Calculated properties

Ca2BiTaO6 (I4/m), with the lattice vectors of Sr2BiTaO6; DFT (PBE); ⟨d_NN⟩ 2.159 Å; average distance from the Ca site to its 8 nearest neighbors 2.776 Å
RuIr (P-3m1); LDA (VWN); electronic density of states near the Fermi level (within about 0.2 eV) 0.861 states/eV per atom; mean carrier speed at the Fermi energy 5.340 10⁵ m/s
Ge2SSe, sheet; DFT (PBEsol); unit-cell parameter a 3.847 Å; cell parameter along the b axis 4.056 Å; ⟨d_NN⟩ 2.439 Å; out-of-plane distance between the outermost atoms 2.488 Å; shortest center-to-vertex distance in the Ge coordination polyhedron 2.364 Å; maximum first-shell bond length around germanium 2.968 Å
TaVO5 (I4mm); DFT (PBE); V/N 17 A^3/atom; vs lab value: TaVO5 (Pnma): volume 16.19 Å³/atom (diffraction)
fcc nickel; DFT (PBEsol); elastic-constant Debye temperature T_D 515.0 K; vs lab value: Debye temperature 450 K (face-centered cubic, calorimetric, low-temperature specific heat)
Ge3Si3N8 (Pm), +2% axial strain in the [001] direction; DFT (PBE); E_strain 3.530 meV per atom; applied uniaxial stress (σ > 0 for tension) 5.033 GPa
AlB3N4 (Imm2), P = 0.5 GPa; GFN1-xTB (tight binding); V/N 11 A^3/atom
hcp silver (P63/mmc), relaxed from hcp; DFT (PBEsol); electronic density of states near the Fermi level (within about 0.2 eV) 0.285 states/eV per atom; unscreened plasma energy averaged over polarisation directions 9.065 eV; ab-plane unscreened plasma frequency 9.046 eV; unscreened plasma frequency along c 9.102 eV; orientationally averaged ρλ figure of merit 8.212 10⁻¹⁶ Ω m²; basal-plane resistivity scaling figure of merit (ρ_0λ) 8.003 10⁻¹⁶ Ω m²; vs lab value: Ag (Fm-3m): plasma energy 9.1 eV (Drude model parameter), plasma energy 9.17 eV (Drude fit to measured dielectric function), plasma energy 9.01 eV (Drude fit by eye to infrared optical constants)